First-principles data

PBEsol+SOC gives Lu2AsTe (P63/mmc) (on the lattice of Sc2AsTe) a calculated band gap E_g of 0.0 eV.
GFN1-xTB (tight binding) predicts that Pb₃CdTe₄ (R3̄m) has a cell volume per atom of 30 Å^3/atom.
rev-vdW-DF2 gives MnGeSe4 (P2/m) (spins alternating (001) planes) a calculated band gap E_g of 0.0 eV.
DFT (r2SCAN) gives Sr₂La₂CoW₂O₁₂ (R3̄m) a cell parameter a of 5.581 Å, a c of 26.82 Å, a crystallographic density D_x of 7.380 g cm⁻³ and an average nearest-neighbour interatomic distance of 2.070 Å.
MACE-MPA-0 (machine-learned potential) gives BaCa3Au6Cu2 (R3m) an elastic stiffness coefficient c44 of 12.91 GPa, a Poisson's ratio ν_H in the Hill approximation of 0.389, a polycrystalline longitudinal sound velocity of 2.736 km/s, a transverse acoustic velocity v_T in polycrystalline form of 1.165 km/s and a θ_D from the mean sound velocity of 140.6 K.
DFT (PBEsol) gives HfZrAg (I4mm) an enthalpy of formation of -0.1 eV per atom.
r²SCAN-L gives HgGa₄As₄Se (R3m) (+3.6% uniaxial strain along [1-100], other dimensions held) (remark: doubtful: the gap is so narrow that the bands may be crossed or inverted) a calculated band gap E_g of 0.1 eV.
CHGNet 0.3.0 (machine-learned potential) gives cubic Na₃SbSe₄ a cell volume per atom of 27 Å^3/atom. Experiment gives Na3SbSe4 (I-43m) a volume of 26.38 Å³/atom (diffraction).